| Compound | Space group | System | Method | Remark | Result | observed |
|---|---|---|---|---|---|---|
| bct silicon | I4/mmm | - | Tersoff (force field) | - | atomic volume 21 Å^3/atom | Si (Fd-3m): volume 20.02 Å³/atom (300 K, diffraction) |
| hexagonal close-packed nickel | - | under +1.5% shear between [1-100] and [11-20] | DFT-LDA | - | density of electronic states g(E) within roughly 0.2 eV on either side of the Fermi level 1.976 states/eV per atom; mean Fermi velocity ⟨v_F⟩ 2.009 10⁵ m/s; spin polarization around the Fermi energy -82.11 %; maximum local spin moment 0.640 μB | unstrained Ni (Fm-3m): ordered moment 0.62 μB (for Ni, neutron scattering) |
| RuAlCl6 | R-3m | uniaxially strained by -1% along [0001] | rVV10 | not the ground state | atomic volume 30 Å^3/atom | - |
| ordered Hg0.25Mg0.75S0.25Te0.75 | P3m1 | - | r2SCAN meta-GGA | - | atomic volume 31 Å^3/atom | - |